r²SCAN run on In2 P1 Sb1 (P3m1, #156) finished: mean atomic volume = 30.2 Å3/atom
GGA-PBE run on Ga3AsSb2 (P3m1) finished: density ρ = 5.224 g/cc, nearest-neighbor distance averaged over all atoms = 2.591 Å, a = 4.279 Å, c = 21.16 Å, average distance from the Ga site to its 4 nearest neighbors = 2.630 Å
DFT-LDA run on Al3 Ga1 O8 Zn2 (Cm, #8), -4.5% biaxial strain in (010), no Poisson relaxation finished: calculated minimum direct energy gap = 2.979 eV
HSE03 run on O6 Si2 Ti1 (C2, #5), +1.5% biaxial strain parallel to (001) finished: calculated minimum direct energy gap = 5.546 eV
LDA+U run on α-FeSO4, +1.2% axial strain in the [100] direction finished: net magnetic moment μ = 0.67 Bohr magnetons per atom
WC run on cubic BaTiO3 (Pm-3m, #221) finished: conduction-band effective mass = 0.57 m₀ [measured: BaTiO3 (P4mm): electron mass = 6.5 m_e]
PET-OMat-S (machine-learned potential) run on NbMoSi (P-62m) finished: bulk modulus B0 = 208 GPa
revPBE run on Ag (Fm-3m), at 7.5 GPa finished: calculated band gap = 0.00 eV [measured: Ag (Fm-3m) at ambient pressure: band gap = 0 eV (a metal, no gap)]
r²SCAN run on Au1 Pt3 (Pm-3m, #221) finished: bulk modulus B0 = 235 GPa
GGA-PBE run on N1 Ti1, -3% biaxial strain parallel to (001) (remark: without LO-TO splitting) finished: top zone-centre optical mode = 602 cm^-1
GGA-PBE run on Mg1 O2 Zn1 (R-3m, #166), -0.75% biaxial strain parallel to (0001) (remark: without LO-TO splitting) finished: top zone-centre optical mode = 528 cm^-1
PBE+D3 run on O8 Si3 Sn1 (C2, #5) finished: mean atomic volume = 14.8 Å3/atom
DFT-LDA run on Ni2In3 (P-3m1) finished: mean atomic volume = 16.9 Å3/atom [measured: volume = 17.65 Å³/atom (diffraction)]
DFT-LDA run on Ge1 Sb4 Se4 (P-3m1, #164) finished: heat of formation = -0.17 eV atom⁻¹
r²SCAN run on Hf1 Nb2 O8 Zr1 (Pmm2, #25), -1% biaxial strain parallel to (001) (remark: doubtful: the average over energy may be far from the value at the Fermi level itself, and can even change the other way) finished: density of states within about 0.4 eV of the Fermi energy = 0.464 states/eV per atom
rSCAN run on Co1 Ti1 (R-3m, #166) (remark: doubtful: it includes the strain energy of another functional's geometry) finished: heat of formation = 0.02 eV atom⁻¹ [measured: Co1 Ti1 (Pm-3m): formation enthalpy = -82.6 kJ/mol (298 K, direct synthesis calorimetry)]